Simulation summary

| Formula | Symmetry | System | experimental value | Functional | Remark | Result |
|---|---|---|---|---|---|---|
| WIn2B2 | Imm2 | shear strain of +3.38% between the [100] and [010] directions | - | GGA-PBEsol | - | DOS within ~0.2 eV of EF 0.330 states/eV per atom; ΔE vs. the undeformed cell 3.024 meV atom⁻¹; shearing stress (τ) 1.828 GPa |
| Na2MnN2 | P-3m1 | - | - | HSE | - | theoretical VBM–CBM gap 0.00 eV |
| MnZnO2 | P3m1 | under uniaxial strain of -0.8% in the [1-100] direction | - | GGA-PBEsol | not the ground state | DOS within ~0.2 eV of EF 0.107 states/eV per atom; DOS spin polarization near EF 78.92 %; largest atomic spin magnetic moment 4.353 μB; ΔE vs. the undeformed cell 0.250 meV atom⁻¹; stress along the uniaxial loading direction (positive for tension) -0.690 GPa |
| PtAgCuAl | Pmmm | +0.8% uniaxial strain along [010] | - | r²SCAN | - | longest Pt bond length in the first coordination shell 2.861 Å; average transverse strain -0.368 % |
| HfNI | - | nanosheet, in-plane εxx = εyy = +2% | - | GGA-PBEsol | - | ionisation energy 5.27 eV |
| PdNiAg2 | Pmmm | - | - | GGA-PBEsol | - | cell volume per atom 14.6 Å³ per atom |
| Ga3PAsSb | Imm2 | - | - | PET-MAD-S 1.6 (machine-learned potential) | - | K0 62 GPa |
| ZrMoS4 | P-6m2 | constrained to the TiMoS4 lattice | - | r²SCAN | - | theoretical VBM–CBM gap 0.00 eV |
| Cd2STe | P3m1 | - | - | PET-OMAD-S (machine-learned potential) | - | K0 47 GPa |
| rhombohedral perovskite KNbO3 | - | (0001) plane strained biaxially by +0.8% | unstrained KNbO3 (P4mm): volume 12.98 Å³/atom (diffraction) | LDA | - | cell volume per atom 12.6 Å³ per atom |
| HgZnS2 | Cm | under uniaxial strain of -3% in the [010] direction | - | HSE06@PBE | - | theoretical direct band gap 1.361 eV |
| Fe14CoNi | Cmmm | under biaxial strain of -1.5% in the (001) plane, other dimensions fixed | - | GGA-PBE | - | DOS within ~0.4 eV of EF 0.879 states/eV per atom; DOS spin polarization near EF -1.06 %; largest atomic spin magnetic moment 2.480 μB; ΔE vs. the undeformed cell 7.527 meV atom⁻¹; avg. in-plane stress (+ = tension) -6.582 GPa |
| ScCu2AlO4 | C2/m | - | - | GGA-PBEsol | - | formation enthalpy -2.25 eV per atom |
| AuCl | - | nanosheet | - | GGA-PBE | doubtful | b lattice parameter 6.206 Å; ⟨dNN⟩ 2.365 Å; vertical height h between the lowest and highest atoms 3.599 Å; minimum distance from Cl to its nearest neighbors 2.365 Å; longest Cl bond length in the first coordination shell 2.365 Å |
| rhombohedral Sb | R-3m | - | - | LDA | doubtful | DOS within ~0.4 eV of EF 0.168 states/eV per atom |
| VCrCl6 | - | sheet, +1% uniaxial strain in its plane, at right angles to a shortest lattice vector | - | r²SCAN | - | largest atomic spin magnetic moment 2.952 μB |
| InB5N5P | P3m1 | - | - | r²SCAN+D3(BJ) | - | DOS within ~0.4 eV of EF 0.265 states/eV per atom |
| HfTe5 | Cmcm | (010) plane strained biaxially by -2% | HfTe5 (Cmcm): a = 3.974, b = 14.492, c = 13.73 Å (diffraction, on the paper's own axes); unstrained HfTe5 (Cmcm): density 6.858 g/cm³ (X-ray lattice constants) | PBE+D3(BJ) | - | lattice parameter along the a axis 3.877 Å; b lattice parameter 14.36 Å; lattice parameter c 13.22 Å; volumetric mass density 7.370 g/cm3; ⟨dNN⟩ 2.884 Å; minimum distance from Te to its nearest neighbors 2.807 Å |
| LaYAl2O6 | I-42m | (100) plane strained biaxially by +1% | - | GGA-PBEsol | - | cell volume per atom 10.6 Å³ per atom |
| Nb | Im-3m | - | bulk modulus 170 GPa (bcc) | PW91 | - | K0 171 GPa |
| LaPbAlTiO6 | F-43m | +3% uniaxial strain along [001] | - | HSEsol | - | theoretical direct band gap 4.148 eV |
| α-Sn | Fd-3m | ε = +1.6% along [001], all other strain components zero | Sn (alpha-Sn, diamond structure, Fd-3m): highest zone-centre phonon 197 cm⁻¹ (film, Raman spectroscopy) | PET-OMAD-S (machine-learned potential) | without LO-TO splitting | highest Γ-point phonon frequency 180 cm-1 |
| Mo2S3Te | P-3m1 | P3m1 configuration, 5% heteroatomic pairs | - | rev-vdW-DF2 | - | formation enthalpy -0.79 eV per atom |
| Hf2ZrO6 | P-3m1 | - | - | r²SCAN | - | me* 1.12 mₑ |
| eta-AuSn4 | Ccce | (010) plane strained biaxially by -0.75% | unstrained AuSn4 (Aea2): volume 24.84 Å³/atom (diffraction) | GGA-PBEsol | - | cell volume per atom 24.8 Å³ per atom |
| HfNbTi2O8 | Cm | (001) plane strained biaxially by +0.75% | - | GGA-PBEsol | - | ΔE vs. the undeformed cell 1.318 meV atom⁻¹; avg. in-plane stress (+ = tension) 2.507 GPa |
| cubic SrVO3 | Pm-3m | spins ferromagnetic | - | GGA-PBEsol | doubtful | magnetization M 0.04 Bohr magnetons per atom |
| CuGaS2 | P4/mmm | - | CuGaS2 (I-42d): density 4.45 g/cm³ (single crystal) | GGA-PBEsol | - | volumetric mass density 5.314 g/cm3; ⟨dNN⟩ 2.463 Å; lattice parameter along the a axis 3.538 Å; lattice parameter c 4.926 Å; average distance from the S site to its 6 nearest neighbors 2.489 Å |
| ZrTi3O8 | P2/m | -3% biaxial strain in the (010) plane | - | r²SCAN | - | ΔE vs. the undeformed cell 24.52 meV atom⁻¹; avg. in-plane stress (+ = tension) -12.30 GPa |
| Hf3Si3N8 | R-3m | - | - | PET-OMat-S (machine-learned potential) | without LO-TO splitting | highest Γ-point phonon frequency 836 cm-1 |
| GaScO3 | R3m | on the lattice of GaAlO3 | - | GGA-PBEsol | - | me* 0.66 mₑ |
| NaAgBr2 | P3m1 | - | - | HSE06@PBE | - | theoretical direct band gap 3.018 eV |